Q: What does WC give for AlAsInSb (R3m) (on the lattice of GaAlAsSb)?
A: The calculated band gap Eg is 0.4 eV.

Task: estimate the DFT-r2SCAN result for Al3Cd2GaS8 (C2) (+1.5% biaxial strain in the (010) plane).
Answer: average volume per atom 23 A^3/atom

Task: estimate the r²SCAN+rVV10 result for Ir2RuW (Pmm2) (+1% uniaxial strain along [001]).
Answer: calculated band gap Eg 0.0 eV

Task: estimate the DFT-PBE result for AsCaCdCl (P-6m2) (remark: doubtful).
Answer: VRH shear modulus G 12.82 GPa, aggregate Young's modulus Y (VRH) 34.54 GPa, c11 61.30 GPa, c12 45.90 GPa, c13 10.14 GPa and c33 84.41 GPa

Task: estimate the PET-MAD-S 1.6 (machine-learned potential) result for CNNbTa (Cm).
Answer: formation energy per atom -0.9 eV per atom

Task: estimate the DFT (LDA) result for an atomically thin sheet of Ge2S2SeTe (+0.8% biaxial strain in its plane).
Answer: mean NN distance 2.457 Å, height difference Δz between the highest and lowest atoms 3.261 Å, d_min(Ge–first shell) 2.356 Å and longest Ge bond length in the first coordination shell 2.721 Å

Q: What does revPBE give for an atomically thin sheet of S4TaW?
A: The work function Φ is 5.7 eV.

Q: What does PBE+D3(BJ) give for Bi2Br2NbSb (P-6m2) (remark: doubtful)?
A: The c-axis lattice parameter is 15.23 Å.

Task: estimate the PBE+D3(BJ) result for 2H-SSeW (-2% biaxial strain in the (0001) plane).
Answer: strain perpendicular to the (0001) plane 0.712 %

Q: What does PET-MAD-S 1.6 (machine-learned potential) give for Ge2Hf3 (P4/mbm) (+3.6% uniaxial strain along [110])?
A: The average volume per atom is 19 A^3/atom.

Q: What does DFT-HSE06 give for CSi6Sn (Cm) (remark: doubtful: the step to a band edge, which was taken from another method's bands, may not hold here)?
A: The calculated band gap Eg is 0.0 eV.

In the lab, unstrained Fe2AlB2 (Cmmm) shows an ordered moment of 1.3 μB (for Fe, 8 K, neutron powder diffraction).
Q: What does DFT-PBE give for Fe2AlB2 (Cmmm) (-0.5% biaxial strain in the (100) plane)?
A: The electronic DOS in a window of about ±0.2 eV centered on the Fermi energy is 0.399 states/eV per atom, the spin polarization near EF is -5.59 %, the highest spin magnetic moment among all atomic sites is 1.337 μ_B, the strain-induced change in total energy is 0.619 meV atom⁻¹ and the average of the two in-plane principal stresses (tension taken as positive) is -1.989 GPa.

Q: What does SevenNet-l3i5 (machine-learned potential) give for Al3O8ScZn2 (Cm)?
A: The average volume per atom is 11 A^3/atom.

Q: What does DFT-PBE give for Ti2HgCd (Fm-3m)?
A: The ρ is 8.978 g/cm³, the mean NN distance is 2.906 Å, the a is 6.712 Å and the average distance from the Ti site to its 8 nearest neighbors is 2.906 Å.

Q: What does DFT (LDA) give for anti-CdI2-type tantalum hemicarbide (-1% biaxial strain in the (0001) plane)?
A: The strain-induced change in total energy is 5.179 meV atom⁻¹ and the average of the two in-plane principal stresses (tension taken as positive) is -6.339 GPa.

Task: estimate the PET-OMat-S (machine-learned potential) result for Ge5Si3 (Pmm2).
Answer: frequency of the lowest Γ-point optical mode (negative values denote imaginary frequencies) 82.53 cm⁻¹

Q: What does MACE-MPA-0 (machine-learned potential) give for RuCo6Ni (Pm)?
A: The compression modulus is 209 GPa.

In the lab, BAs (F-43m) shows a volume of 13.63 Å³/atom (diffraction).
Q: What does DFT-PBE give for cubic boron arsenide (F-43m)?
A: The average volume per atom is 14 A^3/atom.

Task: estimate the DFT (LDA) result for Ge2SbScTe5 (P3m1) (+2.4% biaxial strain in the (0001) plane).
Answer: calculated minimum direct band gap 0.385 eV

Task: estimate the DFT-PBE result for NiPt (P4/nmm).
Answer: ρ 15.75 g/cm³, mean NN distance 2.544 Å, a 2.726 Å, c-axis lattice parameter 7.200 Å and average distance from the Pt site to its 12 nearest neighbors 2.735 Å

Q: What does PBE+D2 give for Cd3Se4Zn (I-42m) (-2.4% uniaxial strain along [110], other dimensions held)?
A: The calculated band gap Eg is 0.6 eV.

Task: estimate the DFT-PBE result for a sheet of MoSeTe.
Answer: work function Φ 4.6 eV

Task: estimate the DFT-PBE result for Al2As2InP (Imm2) (-1.2% biaxial strain in the (010) plane).
Answer: ε(0) 13

Task: estimate the MACE-MPA-0 (machine-learned potential) result for AsBiLi2O6 (R3).
Answer: frequency of the lowest Γ-point optical mode (negative values denote imaginary frequencies) 104.5 cm⁻¹

Task: estimate the Stillinger-Weber (force field) result for Hg2SSe (Cm) (+1.6% biaxial strain in the (010) plane).
Answer: strain-induced change in total energy 3.766 meV atom⁻¹ and average of the two in-plane principal stresses (tension taken as positive) 1.411 GPa

Task: estimate the vdW-DF2 result for Si2GeO6 (C2).
Answer: calculated band gap Eg 4.0 eV

Q: What does DFT-r2SCAN give for Re2ScTaV2 (Imm2) (remark: doubtful: it includes the strain energy of another functional's geometry)?
A: The formation energy per atom is -0.3 eV per atom.

Task: estimate the DFT-PBEsol result for an atomically thin sheet of tungsten ditelluride.
Answer: electronic DOS in a window of about ±0.2 eV centered on the Fermi energy 0.160 states/eV per atom

Q: What does DFT-PBEsol give for F2LiRb (C2/c) (+2% uniaxial strain along [100])?
A: The strain-induced change in total energy is 0.952 meV atom⁻¹ and the σ (uniaxial, tension positive) is 0.983 GPa.

As measured, CsCl (Pm-3m) has a band gap of 8.3 eV.
Task: estimate the DFT (LDA) result for α-cesium chloride (Pm-3m).
Answer: calculated band gap Eg 5.2 eV

Task: estimate the DFT-HSE06 result for GeO8Ti3 (Cmmm) (on the lattice of Sn3GeO8).
Answer: calculated band gap Eg 2.8 eV

Experiment gives PtS2 (P-3m1) a highest zone-centre phonon of 343 cm⁻¹ (film, Raman).
Task: estimate the GFN1-xTB (tight binding) result for platinum disulfide (P-3m1) (+1% biaxial strain in the (0001) plane) (remark: without LO-TO splitting).
Answer: highest phonon wavenumber at q = 0 (without LO–TO splitting) 272 cm⁻¹